Crystal  Space group  System  Functional  Remark  Result  expt.
cubic BAs  No. 216  at 3 GPa  DFT (PBEsol)  -  computed VBM–CBM gap 1.06 eV  BAs (cubic (zinc blende), F-43m) at ambient pressure: band gap 1.82 eV (single crystal, 300 K, UV-visible absorption)
SrPtAs  No. 194  -  GAM  -  density of states within about 0.2 eV of the Fermi energy 0.709 states/eV per atom  -
zinc-blende CdO  -  -  PET-OMat-S (machine-learned potential)  -  directionally averaged lattice thermal conductivity κ$_L$ at 300 K 20.94 W m⁻¹ K⁻¹; κ$_l$,avg (300 K, no isotope scattering) 21.98 W m⁻¹ K⁻¹  -
PtIr$_2$Cu$_3$  No. 187  +0.75% biaxial strain in the (0001) plane  r2SCAN-L  -  volume 13.8 Å^3/atom  -
Zr$_2$S$_2$SeTe  No. 156  -  r2SCAN+rVV10  -  wavenumber of the lowest-lying optical phonon at the Brillouin zone centre (negative if imaginary) 25.06 1/cm  -
Ti$_2$MoAl$_5$  No. 25  -  HSE06 hybrid DFT  -  computed VBM–CBM gap 0.00 eV  -
BaMgAl$_3$  No. 119  -  r2SCAN meta-GGA  -  density of states within about 0.2 eV of the Fermi energy 0.344 states/eV per atom  -
Mo3HfS7Te  P3m1  -  HSE06+D3(BJ)  -  density of states within about 0.4 eV of the Fermi energy 0.099 states/eV per atom; G$_{VRH}$ 40.08 GPa; Young's modulus E in the Hill approximation 100.2 GPa; C$_{11}$ 205.6 GPa; C$_{12}$ 74.68 GPa; C$_{13}$ 11.24 GPa  -
ScAlN$_2$  No. 156  +2% biaxial strain in the (11-20) plane, other dimensions held  OFR2  -  energy relative to the unstrained structure 10.24 meV/atom; average in-plane normal stress (+ tensile, − compressive) 6.820 GPa  -
Cu2SnS3  Imm2  +2% biaxial strain in the (001) plane  DFT (PBEsol)  -  wavenumber of the lowest-lying optical phonon at the Brillouin zone centre (negative if imaginary) 64.27 1/cm  -
GaAl$_2$P$_2$As  No. 44  -  r2SCAN meta-GGA  -  E$_f$ -0.63 eV per atom  -
CrWCu$_8$  No. 10  -  r2SCAN meta-GGA  doubtful: the cell and its end members may not have kept one structure  ΔE$_{mix}$ vs. R$\bar{3}$m WCu$_4$ and R$\bar{3}$m CrCu$_4$ -13.10 meV/atom  -